Formula  Space group  System  Theory  Remark  Result  expt.
LiCrGe2O6  P21/c  -  PBEsol  -  volume 10.8 Å³ per atom  volume = 10.79 Å³/atom (295 K, diffraction)
K2CuNbS4  Fddd  -  vdW-DF-cx  -  lattice constant a 5.518 Å; lattice constant b 12.944 Å; lattice constant c 22.873 Å  a = 5.585, b = 13.132, c = 23.126 Å (diffraction, on the paper's own axes)
CaZn2P2  P-3m1  -  BLYP  -  lattice constant a 4.111 Å; lattice constant c 6.984 Å  a = 4.038, c = 6.836 Å (CaAl2Si2 type, X-ray diffraction)
Pb7Bi4Se13  C2/m  structure from r2SCAN with the rVV10 vdW correction  G0W0@PBE  -  computed least direct gap 0.85 eV  band gap = 0.23 eV (diffuse reflectance)
defect chalcopyrite ZnIn2Te4  -  -  revPBE  -  formation energy -0.41 eV per atom  -
rhombohedral CsGeCl3  R3m  -  PBE+D3  -  lattice constant a 7.583 Å; lattice constant c 9.400 Å  -
ZrSe3  P21/m  -  MS2  -  computed band gap 0.62 eV  optical gap = 1.25 eV (ZrSe3 type)
tetragonal CsAuCl3 perovskite  I4/mmm  -  r²SCAN+rVV10  -  volume 29.1 Å³ per atom  volume = 30.49 Å³/atom (diffraction)
mullite-type Bi2Ga4O9  -  -  AM05  -  computed band gap 2.99 eV  band gap = 2.75 eV (powder)
CsErZnTe3  Cmcm  -  r²SCAN+D4  4f levels left out  computed least direct gap 1.76 eV  band gap = 2.12 eV (approximate value)
Pb2MnO4  P-421c  -  vdW-DF3-opt2  -  volume 15.1 Å³ per atom  volume = 14.98 Å³/atom (diffraction)
zinc-blende AlSb  -  structure from r2SCAN with the rVV10 vdW correction  HISS  -  computed least direct gap 2.73 eV  smallest direct gap = 2.3 eV
KNb3O8  Cmcm  r²SCAN-relaxed geometry  G0W0@PBE  -  computed least direct gap 4.70 eV  -
alpha-KNO3  Pnma  -  revPBE  -  static dielectric constant 6.0  static permittivity = 4.37 (powder, 293 K, radio-frequency dielectric measurement)
scheelite-type KIO4  -  -  PBE+D3  -  static dielectric constant 6.1  static permittivity = 5.09 (scheelite structure, polycrystal, 298 K)
huntite-type GdFe3(BO3)4  -  -  r²SCAN+D4, Reuss's bound, as under hydrostatic pressure  -  bulk modulus 174 GPa  -
rock-salt CoO  -  -  PBEsol  the same as without the splitting, since it is a metal in PBEsol  highest phonon at Γ with LO-TO splitting 372 cm⁻¹  zone-centre LO phonon = 552 cm⁻¹ (rock-salt, 298 K, IR reflectance)
Pd3Si  Pnma  -  r²SCAN-L  -  lattice constant a 5.888 Å; lattice constant b 7.593 Å; lattice constant c 5.310 Å  a = 5.735, b = 7.555, c = 5.26 Å (diffraction, on the paper's own axes)
ferberite (FeWO4)  P2/c  -  r²SCAN0  -  lattice constant a 4.730 Å; lattice constant b 5.687 Å; lattice constant c 4.943 Å; cell angle β 89.77 degrees  a = 4.742, b = 5.722, c = 4.971 Å (synchrotron powder XRD, on the paper's own axes)
monoclinic ZrO2  P21/c  -  LDA, Reuss's bound, as under hydrostatic pressure  -  bulk modulus 164 GPa  bulk modulus = 210 GPa (ZrO2 type, 7-coordinated)
NaLuS2  R-3m  -  HSE06  -  formation energy -2.00 eV per atom  -
orthorhombic LaFeO3  Pnma  -  r²SCAN+D4  -  lattice constant a 5.563 Å; lattice constant b 7.833 Å; lattice constant c 5.535 Å  a = 5.551, b = 7.854, c = 5.545 Å (powder XRD, on the paper's own axes)
layered perovskite La2Ti2O7  P21  -  r²SCAN  -  computed band gap 3.31 eV  band gap = 3.8 eV (monoclinic perovskite)
layered LiCoO2  -  -  RPBE  -  formation energy -1.33 eV per atom  formation enthalpy = -678.1 kJ/mol, or -1.757 eV/atom (powder, 298 K, high-temperature oxide melt drop solution calorimetry)